DFT results

- MgMn3SeSTe2 (Pm, No. 6): LDA (remark: not the ground state) net spin moment 1.87 μ_B/atom
- RuGe (P6/mmm, No. 191), cell parameters taken from FeGe: HSE06 net spin moment 0.48 μ_B/atom
- Cu5NiCo2 (I4/mmm): PBEsol net spin moment 0.44 μ_B/atom
- KSmSe2 (R-3m, No. 166), P = 1.5 GPa: HSE06 net spin moment 1.25 μ_B/atom
- MnB (Cmcm): vdW-DF-cx net spin moment 0.84 μ_B/atom; vs lab value: saturation moment per atom = 0.77 μB (10 K, vibrating-sample magnetometry)
- FeCoB2 (Imm2), on the lattice of FeRuB2: PBEsol net spin moment 0.08 μ_B/atom
- CoAgNi4Ga2 (I4/mmm): PBEsol net spin moment 0.25 μ_B/atom
- Co2Si (P-62m): PBEsol net spin moment 0.54 μ_B/atom